First-principles data

[r2SCAN+rVV10] In2ZrBr6 (P4/mnc, #128): volume per atom = 31.4 Å³/atom
[DFT-HSE06] monoclinic LiErO2 (remark: 4f levels left out): computed E_g (direct) = 5.87 eV
[DFT-PBE] BaYGa2 (Pmmn, #59): total magnetic moment per atom = 0.00 μ_B/atom
[DFT-r2SCAN] Cs2ZnO2 (P2_1/c, #14): volume per atom = 24.4 Å³/atom
[Quantum ESPRESSO (PBE)] 3C-C (thickness 20 µm, doping 4e15 cm⁻³): reverse breakdown voltage = 2700 V, electric field F at α_e = 10⁴ cm⁻¹ = 5.72 MV/cm, E_th,h = 6.30 eV
[VASP (PBEsol), unrelaxed] RuAl with 1.5% Au for Ru: APB energy on the glide plane = 1049 mJ/m², cross-slip plane antiphase boundary energy = 1361 mJ/m², solute-induced Δa/a₀ = 0.112 %
[DFT-r2SCAN] Nd4CdS5F4 (P4/nmm, #129): crystal density = 5.82 g/cc, decomposition energy ΔE_d (compound minus competing phases) = 95 meV atom⁻¹
[r2SCAN+rVV10] Li2PbO3 (C2/m): heat of formation = -1.62 eV/atom
[PBE electron-phonon scattering with PBE bands corrected to HSE06, in an energy-diffusion equation] 4H-SiC layer (d = 40 µm, doping N = 2·10¹⁵ cm⁻³): electron drift velocity under breakdown conditions = 0.899 10⁷ cm/s
[r2SCAN+rVV10] Pd3ThTe4 (Pm-3n), (210) surface: surface energy = 0.57 J m⁻²
[DFT-r2SCAN] AcOCl (P4/nmm): volume per atom = 21.6 Å³/atom [expt.: volume = 21.31 Å³/atom (diffraction)]
[r2SCAN+rVV10] Lu2HgS4 (Fd-3m, #227): total magnetic moment per atom = 0.00 μ_B/atom